First-principles data

Q: What does DFT-PBEsol give for Pd5Ca (P6/mmm)?
A: The bulk modulus is 138 GPa.

Q: What does GFN1-xTB (tight binding) give for Bi2Te3 (R-3m)?
A: The bulk modulus is 68 GPa.
As measured, Bi2Te3 (R-3m) has a bulk modulus of 37.4 GPa (at room temperature).

Q: What does PET-MAD-S 1.6+D3(BJ) (machine-learned potential) give for Rb4TiPtBr12 (P-3m1)?
A: The bulk modulus is 15 GPa.

Task: estimate the PET-OMAD-S (machine-learned potential) result for PbSi3C2Ge2 (Cmm2).
Answer: bulk modulus 90 GPa

Q: What does PET-OMAD-S (machine-learned potential) give for AgNaCl2 (Amm2)?
A: The bulk modulus is 33 GPa.

Q: What does PET-OMat-S (machine-learned potential) give for FeNbSb (F-43m)?
A: The bulk modulus is 145 GPa.

Q: What does rVV10 give for ordered AlTe0.25Se0.25S0.5 (P3m1)?
A: The bulk modulus is 32 GPa.

Q: What does DFT-PBEsol give for ordered NiAl0.75In0.25 (Im-3m)?
A: The bulk modulus is 164 GPa.

Task: estimate the DFT-r2SCAN result for ordered Sn0.5Ge0.5 (P-3m1).
Answer: bulk modulus 51 GPa

Q: What does Stillinger-Weber (force field) give for Hg5S4Se (R3m)?
A: The bulk modulus is 65 GPa.

Q: What does r²SCAN+D4 give for Sb (Pm-3m) (started as R-3m)?
A: The bulk modulus is 65 GPa.
Experiment gives Sb (R-3m) a bulk modulus of 38.3 GPa (298 K).

Task: estimate the MACE-MPA-0 (machine-learned potential) result for Mn3CdTe4 (P-3m1).
Answer: bulk modulus 42 GPa

Q: What does DFT-PBEsol give for LiCdPtSn (F-43m)?
A: The bulk modulus is 100 GPa.

Task: estimate the PET-OMat-S (machine-learned potential) result for Ti2NbHfO8 (C222).
Answer: bulk modulus 177 GPa

Task: estimate the SevenNet-0 (machine-learned potential) result for ordered NiGe0.125Si0.875 (Pm).
Answer: bulk modulus 161 GPa

Task: estimate the MACE-MPA-0 (machine-learned potential) result for Ti4InAlP2 (P-6m2).
Answer: bulk modulus 114 GPa